Calculated properties

- Eu$_2$Cu$_9$In$_8$ (R$\bar{3}$m): r2SCAN, Reuss's bound at 300 K r2SCAN Reuss-averaged bulk modulus at 300 K 78.3 GPa
- GaAsO$_4$ (Cmmm): r2SCAN, Reuss's bound at 300 K r2SCAN Reuss-averaged bulk modulus at 300 K 185.4 GPa
- PtGe$_2$O$_6$ (P4$_2$/mnm): r2SCAN, Reuss's bound at 300 K r2SCAN Reuss-averaged bulk modulus at 300 K 243.3 GPa
- CaSnO$_3$ (Cmcm): r2SCAN, Reuss's bound at 300 K r2SCAN Reuss-averaged bulk modulus at 300 K 140.4 GPa; vs expt.: CaSnO3 (Pnma): bulk modulus = 163 GPa (high-pressure diffraction)
- La$_3$AlO$_6$ (Cmc2$_1$): r2SCAN, Reuss's bound at 300 K r2SCAN Reuss-averaged bulk modulus at 300 K 117.2 GPa
- LiBiSe$_2$ (R$\bar{3}$m): r2SCAN+rVV10, Reuss's bound at 300 K r2SCAN Reuss-averaged bulk modulus at 300 K 37.9 GPa
- RbNaMgCl$_4$ (Pnma): r2SCAN, Reuss's bound at 300 K r2SCAN Reuss-averaged bulk modulus at 300 K 12.1 GPa
- LaAlTeO$_6$ (P$\bar{6}$c2): r2SCAN, Reuss's bound at 300 K r2SCAN Reuss-averaged bulk modulus at 300 K 143.8 GPa